crystal & symmetry & case & method & remark & result & measured \\
\hline
BaSrIrO4 & I4mm & - & r²SCAN & - & electronic DOS in a window of about ±0.2 eV centered on the Fermi energy 0.514 states/eV per atom & - \\
V2TiC3 & P-3m1 & on the lattice of Ta2TiC3 & WC & - & electronic DOS in a window of about ±0.2 eV centered on the Fermi energy 0.509 states/eV per atom & - \\
ZrNb$_4$C$_2$N$_3$ & P$\bar{6}$m2 & keeping the Nb$_4$VC$_2$N$_3$ lattice & PBEsol & - & electronic DOS in a window of about ±0.2 eV centered on the Fermi energy 0.482 states/eV per atom & - \\
1T-TiSe$_2$ & - & P = 3 GPa & r2SCAN+rVV10 & - & electronic DOS in a window of about ±0.2 eV centered on the Fermi energy 0.227 states/eV per atom; Fermi-surface average of v$_F$ 3.806 10⁵ m/s & - \\
NbTa$_2$TiN$_4$ & P2/m & P = 3 GPa & PBEsol & - & electronic DOS in a window of about ±0.2 eV centered on the Fermi energy 0.426 states/eV per atom & - \\
CdSiAs2 & P3m1 & at 2 GPa & LDA & - & electronic DOS in a window of about ±0.2 eV centered on the Fermi energy 0.353 states/eV per atom; Fermi-surface average of v$_F$ 4.344 10⁵ m/s & - \\
TaMo & Pm-3m & - & r²SCAN & - & electronic DOS in a window of about ±0.2 eV centered on the Fermi energy 0.612 states/eV per atom; Fermi-surface average of v$_F$ 7.674 10⁵ m/s & - \\
PdNi$_3$ & Fm$\bar{3}$m & P = 7.5 GPa & LDA & - & electronic DOS in a window of about ±0.2 eV centered on the Fermi energy 1.824 states/eV per atom; Fermi-surface average of v$_F$ 2.233 10⁵ m/s; spin polarization near E$_F$ -38.73 %; highest spin moment of any atom 0.489 μ_B & - \\
FeCo & Cmmm & +1% strain along [001], no Poisson relaxation & vdW-DF & - & electronic DOS in a window of about ±0.2 eV centered on the Fermi energy 0.859 states/eV per atom; Fermi-surface average of v$_F$ 3.588 10⁵ m/s; spin polarization near E$_F$ -66.12 %; highest spin moment of any atom 2.573 μ_B & unstrained FeCo (ordered CsCl type, Pm-3m): ordered moment = 3.05 μB (for Fe, approximate) \\
Ni4SiGe3 & Pm & +0.8% biaxial strain in the (010) plane & optB88-vdW & - & electronic DOS in a window of about ±0.2 eV centered on the Fermi energy 0.331 states/eV per atom & - \\
CsCl-type BeNi & - & - & PBE & - & electronic DOS in a window of about ±0.2 eV centered on the Fermi energy 0.499 states/eV per atom; Fermi-surface average of v$_F$ 4.503 10⁵ m/s & - \\
VTiMoNbSi$_4$ & Pmm2 & - & LDA & - & electronic DOS in a window of about ±0.2 eV centered on the Fermi energy 0.525 states/eV per atom & - \\
SnCuO2 & Pm & - & PBE+D3(BJ) & doubtful & electronic DOS in a window of about ±0.2 eV centered on the Fermi energy 0.260 states/eV per atom & - \\
L12 PtFe$_3$ & - & - & LAK & - & electronic DOS in a window of about ±0.2 eV centered on the Fermi energy 0.884 states/eV per atom; Fermi-surface average of v$_F$ 3.096 10⁵ m/s; spin polarization near E$_F$ -76.81 %; highest spin moment of any atom 3.142 μ_B & ordered moment = 2.7 μB (ordered fcc, for Fe) \\
NbZrN$_2$ & P$\bar{6}$m2 & -3% isotropic strain within the (0001) plane & r²SCAN & - & electronic DOS in a window of about ±0.2 eV centered on the Fermi energy 0.307 states/eV per atom; Fermi-surface average of v$_F$ 4.572 10⁵ m/s; strain energy E$_s$ 43.91 meV per atom; avg. in-plane stress (+ = tension) -21.76 GPa & - \\
L12 Fe$_3$Pd & Pm$\bar{3}$m & - & r2SCAN+rVV10 & - & electronic DOS in a window of about ±0.2 eV centered on the Fermi energy 0.949 states/eV per atom; Fermi-surface average of v$_F$ 3.235 10⁵ m/s; spin polarization near E$_F$ -73.71 %; highest spin moment of any atom 3.075 μ_B & - \\
ZnSnS$_2$ & P4mm & - & LDA & - & electronic DOS in a window of about ±0.2 eV centered on the Fermi energy 0.196 states/eV per atom; Fermi-surface average of v$_F$ 4.297 10⁵ m/s & - \\
Cu$_2$CaSi$_2$ & I4/mmm & P = 8 GPa & PBEsol & - & electronic DOS in a window of about ±0.2 eV centered on the Fermi energy 0.293 states/eV per atom & - \\
NiV2 & Fm-3m & - & WC & - & electronic DOS in a window of about ±0.2 eV centered on the Fermi energy 1.815 states/eV per atom; Fermi-surface average of v$_F$ 2.440 10⁵ m/s & - \\
Nb$_2$SiN & P4/mmm & applied [110]–[001] shear of +1.5% & PBEsol & - & electronic DOS in a window of about ±0.2 eV centered on the Fermi energy 0.606 states/eV per atom; Fermi-surface average of v$_F$ 5.514 10⁵ m/s; strain energy E$_s$ 0.629 meV per atom; stress in shear 1.002 GPa & - \\
Pb$_2$CoTeO$_6$ & Fm$\bar{3}$m & - & PBE & not the ground state & electronic DOS in a window of about ±0.2 eV centered on the Fermi energy 0.655 states/eV per atom; spin polarization near E$_F$ -99.40 %; highest spin moment of any atom 2.531 μ_B & Pb2CoTeO6 (P21/c): ordered moment = 2.43 μB (for Co, at 5 K, by neutron diffraction, on a powder) \\
InBiSTe$_2$ & R3m & - & LDA & - & electronic DOS in a window of about ±0.2 eV centered on the Fermi energy 0.239 states/eV per atom & - \\
CuTi & P3m1 & - & vdW-DF-C09 & - & electronic DOS in a window of about ±0.2 eV centered on the Fermi energy 1.087 states/eV per atom & - \\
Mn2PAs & Pmn21 & +3% biaxial strain in the (001) plane & PBEsol & doubtful: the average over energy may be far from the value at the Fermi level itself, and can even change the other way & electronic DOS in a window of about ±0.2 eV centered on the Fermi energy 0.567 states/eV per atom & - \\